DFT results

| formula | space group | case | method | remark | calculated E_gap [eV] | experiment |
|---|---|---|---|---|---|---|
| Mn2AuGe | P4/mmm | - | HSE03 | - | 0.00 | - |
| In2TlK3I6 | Cm | - | DFT (PBEsol) | - | 2.20 | - |
| PbCdSe2 | P4/mmm | - | r2SCAN meta-GGA | - | 0.00 | - |
| NbCuO3 | C2/m | +2% biaxial strain in (001), no Poisson relaxation | HSE06 hybrid DFT | - | 2.30 | unstrained NbCuO3 (C2/m): band gap 2.0 eV |
| TaRb2CsPo4 | I-42m | - | AM05+SOC | - | 0.75 | - |
| Ga2AgCa3 | P4/mmm | - | DFT (PBEsol) | - | 0.00 | - |
| K2NiF4-type MnSr2O4 | - | +2.4% biaxial strain in (100), no Poisson relaxation | HSE06 hybrid DFT | not the ground state | 0.98 | - |
| AlGa4ScAs6 | P3m1 | keeping the ScGa4AlP6 lattice | r2SCAN meta-GGA | - | 1.04 | - |
| InAlSb2 | P3m1 | +4.5% biaxial strain in the (11-20) plane | SCAN | - | 0.00 | - |
| wurtzite GaN | P63mc | -2.4% uniaxial strain along [1-100] | B3LYP | - | 3.52 | unstrained GaN (P63mc): band gap 3.4 eV (bulk) |
| Cd2MgS2Se | I-4m2 | (001) plane strained biaxially by +0.8% | TASK | - | 2.92 | - |
| Ni2Ge | P63/mmc | (11-20) plane strained biaxially by -1% | HISS | - | 0.00 | - |